First-principles data

PBE+D3(BJ) run on ZrPtS4 (P2/m, no. 10) finished: length of lattice vector a = 5.625 Å, b lattice parameter = 3.611 Å, c lattice constant = 5.832 Å, mass density = 5.817 g/cm3, mean nearest-neighbor separation = 2.451 Å, interaxial angle β in the conventional cell = 92.89 °
DFT-r2SCAN run on NbWTi2O8 (Cm, no. 8) finished: length of lattice vector a = 9.887 Å, b lattice parameter = 3.804 Å, c lattice constant = 7.970 Å, mass density = 5.892 g/cm3, mean nearest-neighbor separation = 1.942 Å, interaxial angle β in the conventional cell = 109.7 °
DFT-PBE run on Nb7Co6 μ phase finished: length of lattice vector a = 4.973 Å, c lattice constant = 26.07 Å, mass density = 8.958 g/cm3, mean nearest-neighbor separation = 2.544 Å, shortest bond length from Co to its first coordination sphere = 2.426 Å, maximum first-shell bond length around cobalt = 3.009 Å
DFT-PBEsol run on Ta5MoC6 (C2/m), at 5 GPa finished: length of lattice vector a = 16.18 Å, b lattice parameter = 3.117 Å, c lattice constant = 5.394 Å, mass density = 13.89 g/cm3, mean nearest-neighbor separation = 2.196 Å, shortest bond length from Mo to its first coordination sphere = 2.199 Å
DFT-PBE run on Zr2TiNiSi4 (Pm, no. 6), -1% uniaxial strain along [010] finished: length of lattice vector a = 5.207 Å, b lattice parameter = 3.720 Å, c lattice constant = 6.481 Å, mass density = 5.344 g/cm3, mean nearest-neighbor separation = 2.502 Å, shortest bond length from Zr to its first coordination sphere = 2.691 Å
DFT-PBE run on MoCrNi2 (P4/mmm, no. 123), -1.2% biaxial strain in the (001) plane (remark: doubtful) finished: length of lattice vector a = 2.520 Å, c lattice constant = 7.603 Å, mass density = 9.124 g/cm3, mean nearest-neighbor separation = 2.513 Å, shortest bond length from Mo to its first coordination sphere = 2.520 Å, maximum first-shell bond length around molybdenum = 2.704 Å
DFT-PBE run on SrCaTi2O6 (Cmcm, no. 63) finished: length of lattice vector a = 7.780 Å, b lattice parameter = 7.791 Å, c lattice constant = 7.806 Å, mass density = 4.484 g/cm3, mean nearest-neighbor separation = 2.079 Å
DFT-PBE run on LiCl (P6_3mc, no. 186), +1.6% uniaxial strain along [0001] finished: length of lattice vector a = 3.904 Å, c lattice constant = 6.378 Å, mass density = 1.672 g/cm3, mean nearest-neighbor separation = 2.387 Å, shortest bond length from Li to its first coordination sphere = 2.387 Å, maximum first-shell bond length around lithium = 2.403 Å [experiment: LiCl (P63mc): a = 3.852, c = 6.118 Å (film, 223 K, powder X-ray diffraction); unstrained LiCl (rock salt, Fm-3m): density = 2.068 g/cm³ (295 K, X-ray density)]
DFT-r2SCAN run on Pb6S5Se (P2/m, no. 10) finished: length of lattice vector a = 7.356 Å, b lattice parameter = 4.248 Å, c lattice constant = 10.41 Å, mass density = 7.568 g/cm3, mean nearest-neighbor separation = 2.991 Å, interaxial angle β in the conventional cell = 90.01 °
DFT-PBEsol run on MnP-type NiSi (Pnma, no. 62), +2.4% biaxial strain in the (001) plane finished: length of lattice vector a = 5.204 Å, b lattice parameter = 3.456 Å, c lattice constant = 5.362 Å, mass density = 5.976 g/cm3, mean nearest-neighbor separation = 2.282 Å, shortest bond length from Ni to its first coordination sphere = 2.282 Å [experiment: NiSi (Pnma): a = 5.15, b = 3.35, c = 5.6 Å (powder, X-ray diffraction, on the paper's own axes); unstrained NiSi (Pnma): density = 5.92 g/cm³]
DFT-PBE run on ZrPbSi2O8 (Pmmm, no. 47), at 7.5 GPa finished: length of lattice vector a = 2.999 Å, b lattice parameter = 6.488 Å, c lattice constant = 6.608 Å, mass density = 6.234 g/cm3, mean nearest-neighbor separation = 1.893 Å, shortest bond length from Pb to its first coordination sphere = 2.015 Å
DFT-PBE run on Hf2Zr3O10 (I4/mmm) finished: length of lattice vector a = 3.606 Å, c lattice constant = 25.50 Å, mass density = 7.919 g/cm3, mean nearest-neighbor separation = 2.205 Å, shortest bond length from O to its first coordination sphere = 2.201 Å, maximum first-shell bond length around oxygen = 2.214 Å
DFT-PBE run on Ba2SrNi6P6 (Immm, no. 71) finished: length of lattice vector a = 3.919 Å, b lattice parameter = 11.67 Å, c lattice constant = 11.77 Å
DFT-r2SCAN run on LuPb2AsO6 (P4/mmm), at 15 GPa finished: length of lattice vector a = 4.037 Å, c lattice constant = 7.616 Å, mass density = 10.17 g/cm3, mean nearest-neighbor separation = 2.062 Å, shortest bond length from O to its first coordination sphere = 1.685 Å, maximum first-shell bond length around oxygen = 2.018 Å
DFT-r2SCAN run on Sn2WSiO8 (R3m, no. 160) finished: length of lattice vector a = 5.829 Å, c lattice constant = 32.45 Å, mass density = 3.012 g/cm3, mean nearest-neighbor separation = 1.756 Å
DFT-PBEsol run on TiRuNi2Si8 (Cmmm, no. 65), at 12 GPa finished: length of lattice vector a = 6.819 Å, b lattice parameter = 12.90 Å, c lattice constant = 3.609 Å, mass density = 5.137 g/cm3, mean nearest-neighbor separation = 2.316 Å